When ordered PbI1.5Br0.5 [No. 160] is calculated with hybrid DFT (HSE06), the theoretical VBM–CBM gap is 3.11 eV.
When AgCdInS3 [No. 4] is calculated with DFT (r2SCAN), the total magnetic moment per atom is 0.00 μ_B/atom.
When Sc3IrGa3Ge2 [No. 6] is calculated with DFT (r2SCAN), the volume is 17.3 Å3/atom.
When H3CO–Si(NH)–O–Si–H dimers at +1.5% strain is calculated with Quantum ESPRESSO (PBE, equivalent core), the shift of the oxygen 1s core level is 0.34 eV, the Si 2p chemical shift for the left atom is 1.86 eV and the Si(2p) core-electron binding energy shift at the right atom is 1.23 eV.
We ran DFT (r2SCAN) on AgTe3 [No. 229] and found that its volume is 28.6 Å3/atom. In experiments on AgTe3 (R3m), the volume is 28.44 Å³/atom (diffraction).
We ran hybrid DFT (HSE06) on RaSeS [No. 69] and found that its theoretical minimum direct energy gap is 2.51 eV.
We ran DFT (r2SCAN) on the (110) face of Li2MgIr [No. 216] and found that its WF is 3.70 eV.
When LuPaAsTe2 [No. 63] is calculated with DFT (r2SCAN), the site magnetic moment (max.) is 0.91 μB and the magnitude of the spin polarisation P at the Fermi energy is 64 %.
When F on Si(111) at +1% strain is calculated with VASP (PBE) (remark: counted from the hydrogen-terminated face), the induced surface stress is -0.391 N/m.
We ran DFT (PBEsol) on an O interstitial (O_i) in 3R-LaCuO2 and found that its E_b of one added O atom is 0.72 eV, its relaxation volume of one O interstitial is -1.6 Å^3, its total magnetic moment of the cell with one extra O atom relative to the pristine cell is 0.00 μB and its absolute value of the volume change upon addition of a single oxygen atom is 1.6 Å^3.
When Sr3ErCrO6 [No. 167] is calculated with DFT (r2SCAN), the mean specific surface energy of the Wulff polyhedron is 1.19 J/m2, the area fraction of the dominant facet family in the Wulff shape is 55 % and the equilibrium crystal shape (ECS) flatness is 1.
When SnS containing 10^18.63 Na atoms/cm³, grown at 300 °C and anion richness 1 (0 = anion-poor, 1 = anion-rich) is calculated with our DFT code (r2SCAN), the decimal logarithm of the hole number density per cubic centimetre is 19.46 and the supersaturation in energy terms is -0.278 eV.
We ran DFT (r2SCAN) on the (102) face of IrPtGe [No. 62] and found that its surface formation energy is 1.87 J/m2.
When Hg7P4Cl6 [No. 205] is calculated with hybrid DFT (HSE06), the theoretical VBM–CBM gap is 2.98 eV.
We ran DFT (r2SCAN) on Heusler Co2HfSn and found that its total magnetic moment per atom is 0.50 μ_B/atom. Experiment gives Co2HfSn (Fm-3m) a saturation moment per atom of 0.3925 μB.
We ran hybrid DFT (HSE06) on Li2ZrCl6 (LZC) [No. 148] and found that its theoretical VBM–CBM gap is 4.83 eV.
When the (0001) face of Cs2Ba2Mg3(CO3)6 [No. 148] is calculated with r2SCAN+rVV10, the ionisation energy I at the semilocal level is 2.52 eV and the semi-local DFT electron affinity (EA) is -1.68 eV.
We ran DFT (r2SCAN) on CsCl-type caesium fluoride [No. 221] and found that its total magnetic moment per atom is 0.00 μ_B/atom.
We ran DFT (r2SCAN) on CsAu(BrO3)4 [C2] and found that its volume is 17.8 Å3/atom.
We ran r2SCAN+rVV10 on Tl3AsS4 [No. 217] and found that its volume is 27.3 Å3/atom. Experimentally, Tl3AsS4 (Pnma) has a volume of 27.39 Å³/atom (diffraction).
When the (11-21) surface of ThIrSn [P-62m] is calculated with PET-MAD, the non-dissociative CH4 adsorption energy for structures optimised and evaluated with a machine-learning interatomic potential is -0.50 eV and the co-adsorption energy of neighbouring CH4 fragments from a machine-learning interatomic potential at its own optimised geometries is -0.36 eV.
When Rb2LiGaF6 doped with trivalent chromium is calculated with our DFT code and PySCF (periodic CASCI), the ²E_g energy level is 1.939 eV, the Stokes shift of the ⁴T_2 emission is 0.437 eV and the emission energy is 1.371 eV.
When Pb2Ti7SnO20 [No. 35] is calculated with r2SCAN+rVV10, the E_f is -2.73 eV atom⁻¹.
When the (10-12) face of IrB (iridium monoboride) [No. 194] is calculated with DFT (PBE), the surface formation energy is 1.88 J/m2.